crystal & symmetry & case & method & remark & result & observed \\
\hline
Li3YSc2S3Te3 & P31m, trigonal & - & HISS & - & lowest zone-center optical phonon frequency (negative if imaginary) 70.10 1/cm & - \\
La6MoO12 & R-3 & - & DFT-r2SCAN & - & static dielectric constant 31.5 & - \\
Ba7SrO8 (barium strontium oxide) & P-6m2, hexagonal & - & rigid-ion Morse (force field) & - & GH 27.33 GPa; Hill-averaged Young's modulus 70.75 GPa; maximum zone-centre vibrational frequency of the computational cell 473.5 1/cm; E_mix (ref. BaO and SrO, both P63/mmc) 8.452 meV per atom; Poisson's ratio from the Hill-averaged bulk and shear moduli 0.294; longitudinal wave velocity of the polycrystalline aggregate 3.960 km/s & - \\
Ta-W-Mo compound Ta3WMo2 & P4/mmm, tetragonal & - & EAM (force field) & - & lowest zone-center optical phonon frequency (negative if imaginary) 79.91 1/cm & - \\
NbTiWSi6 (niobium titanium tungsten silicide) & P2, monoclinic & - & PET-OMAD-S (machine-learned potential) & - & ΔEf -0.58 eV/atom & - \\
Li-Sc-Cu compound LiScCu4 & F-43m, cubic & - & PET-OMAD-S (machine-learned potential) & - & ΔEf -0.17 eV/atom & - \\
NbMoRuC (niobium molybdenum ruthenium carbide) & P-6m2, hexagonal & - & DFT-r2SCAN & - & ΔEf -0.20 eV/atom & - \\
Pd2AuAgSn & P3m1 & - & DFT-r2SCAN & - & average DOS within approximately ±0.2 eV of the Fermi level 0.420 states/eV per atom; isotropically averaged Drude plasma energy 6.288 eV; bare in-plane plasma frequency ωp,ab 6.732 eV; free-carrier plasma energy in the c direction 5.289 eV; orientationally averaged ρλ figure of merit 11.12 10⁻¹⁶ Ω m²; basal-plane ρλ 9.968 10⁻¹⁶ Ω m² & - \\
SrMg2Ti2O7 (strontium magnesium titanium oxide) & Imm2, orthorhombic & uniaxial [100] strain of -3%, laterally clamped & DFT-r2SCAN & - & calculated min. direct gap 3.475 eV & - \\
ZrSi2-type HfGe2 & - & biaxially strained by -4.5% in the (010) plane, cell otherwise fixed & vdW-DF3-opt1 & - & average DOS within approximately ±0.2 eV of the Fermi level 0.281 states/eV per atom; E_strain 81.67 meV per atom; mean biaxial stress (tension positive) -17.95 GPa & - \\
WZrSiGe & Pmm2, orthorhombic & - & DFT-r2SCAN & - & ΔEf -0.13 eV/atom & - \\
Ag2CdSnS4 (silver cadmium tin sulfide) & Pm, monoclinic & +4.5% uniaxial strain parallel to [100] & r2SCAN+rVV10 & - & E_strain 7.990 meV per atom; σ (uniaxial, tension positive) 2.430 GPa & - \\
SnInBiSe (tin indium bismuth selenide) & P3m1, trigonal & - & rev-vdW-DF2 & - & GH 14.46 GPa; Hill-averaged Young's modulus 37.19 GPa; elastic stiffness constant C11 58.72 GPa; elastic stiffness constant C12 18.48 GPa; elastic stiffness constant C13 20.02 GPa; elastic stiffness constant C33 34.16 GPa & - \\
Cd3Zn4Se7 (cadmium zinc selenide) & R3m, rhombohedral & -1% (0001) biaxial strain & r2SCAN+D4 & - & cell volume per atom 24.6 A^3/atom & - \\
Ca3Ga2O6 (calcium gallium oxide) & I4/mmm, tetragonal & P = 6 GPa & DFT-PBEsol & - & static dielectric constant 36.4 & - \\
B3 ZnO & - & - & r2SCAN0 & - & calculated min. direct gap 3.375 eV & band gap 3.27 eV (zinc blende) \\
KBiSe2 (potassium bismuth selenide) & R3m, rhombohedral & P = 3 GPa & MACE-MPA-0+D3(BJ) (machine-learned potential) & - & cell volume per atom 28.2 A^3/atom & KBiSe2 (R-3m) at ambient pressure: volume 30.22 Å³/atom (298 K, diffraction) \\
Ti-W-Cu compound Ti4WCu3 & P4/mmm, tetragonal & - & TPSS & - & calculated electronic band gap 0.00 eV & - \\
V2MoO8 & Cmm2 & - & DFT-r2SCAN & without LO-TO splitting & highest Γ-point phonon frequency 1007 1/cm & - \\
CsRb2KH4 & P4/mmm & -3% biaxial strain in the (001) plane & N12 & without LO-TO splitting & highest Γ-point phonon frequency 771 1/cm & - \\
Li2Ga & Cmcm & -2% uniaxial strain along [010] & r2SCAN+SOC & - & average DOS within approximately ±0.2 eV of the Fermi level 0.212 states/eV per atom; E_strain 1.115 meV per atom; σ (uniaxial, tension positive) -1.173 GPa & - \\
RhAs2 & P21/c & - & PBEsol+DMFT & - & largest long-lived d-shell local moment in the paramagnetic state 0.000 μB; highest instantaneous on-site magnetic moment of the d electrons 1.196 μB & - \\
Sc8Si3C3 & C2 & - & SG4 & doubtful: the cell and its end members may not have kept one structure & E_mix (ref. Sc4C3 and Sc4Si3, both I-43d) 136.5 meV per atom & - \\
Ga3AlP2As2 & P3m1 & +1.6% uniaxial strain along [1-100] & DFT-r2SCAN & doubtful & relative permittivity εr (electronic contribution, averaged over directions) 9.546; static refractive index n(0) averaged over directions 3.090 & - \\
Zr3N4 (zirconium nitride) & C2/m, monoclinic & - & RPA@r2SCAN & - & ΔEf -1.63 eV/atom & - \\
WMo2S4Te2 & Cm, monoclinic & +1% uniaxial strain parallel to [010] & rVV10 & without LO-TO splitting & highest Γ-point phonon frequency 401 1/cm & - \\
Na3AuSe2 (sodium gold selenide) & R-3c, rhombohedral & - & DFT-HSE06 & - & calculated electronic band gap 2.89 eV & - \\
LiScO2 (lithium scandium oxide) & I41/amd, tetragonal & - & SCAN+rVV10 & - & calculated min. direct gap 4.494 eV & - \\
tetragonal SrC2 & - & +1.2% (110) biaxial strain & DFT-HSE06 & - & a-axis length 4.126 Å; cell length c 6.876 Å; ρ_calc 3.167 g/cm3; avg. NN distance rNN 1.773 Å; minimum first-shell distance around C 1.253 Å; longest C bond length in the first coordination shell 1.253 Å & unstrained SrC2 (I4/mmm): a = 4.11 Å, density 3.19 g/cm³ (pycnometry) \\
HfVCN & P-6m2, hexagonal & using the HfNbCN cell parameters & DFT-PBEsol & - & calculated electronic band gap 0.00 eV & - \\
ZnIn2GeO6 & R-3, rhombohedral & using the ZnIn2SiO6 cell parameters & DFT-HSE06 & - & calculated min. direct gap 3.364 eV & - \\
SrSn3O4 & P-62c & on the lattice of BaSn3O4 & DFT-r2SCAN & - & calculated electronic band gap 2.26 eV & - \\